## CsWO2(AsO4) (space group Fddd)
DFT-r2SCAN results
optical dielectric constant calculated with r2SCAN: 3.14

## BiAsO4 (space group I4_1/amd)
DFT-r2SCAN results
optical dielectric constant calculated with r2SCAN: 4.45

## CsH2F3 (space group C2)
DFT-r2SCAN results
optical dielectric constant calculated with r2SCAN: 1.87

## Li6GeSi2O9 (space group Cmc2_1)
DFT-r2SCAN results
optical dielectric constant calculated with r2SCAN: 2.66

## cristobalite-type BPO4 (space group I-4)
DFT-r2SCAN results
optical dielectric constant calculated with r2SCAN: 2.53
experiment: electronic permittivity = 2.7 (tetragonal I-4, single crystal, in the basal plane, 300 K, FTIR reflectivity)

## KBiTeS (space group R3m)
DFT-r2SCAN results
optical dielectric constant calculated with r2SCAN: 8.77

## RbNbWO6 (space group Cc)
DFT-r2SCAN results
optical dielectric constant calculated with r2SCAN: 4.40

## Lu3InO6 (space group R-3)
DFT-r2SCAN results
optical dielectric constant calculated with r2SCAN: 3.87

## BeUO4 (space group I4_1/amd)
DFT-r2SCAN results
optical dielectric constant calculated with r2SCAN: 7.24

## CuAu-ordered GaSb0.5As0.5
DFT-r2SCAN results
optical dielectric constant calculated with r2SCAN: 14.96

## wurtzite-stannite Cu2ZnSiS4
DFT-r2SCAN results
optical dielectric constant calculated with r2SCAN: 6.70

## Mg2CdP2 (space group P-3m1)
DFT-r2SCAN results
optical dielectric constant calculated with r2SCAN: 10.53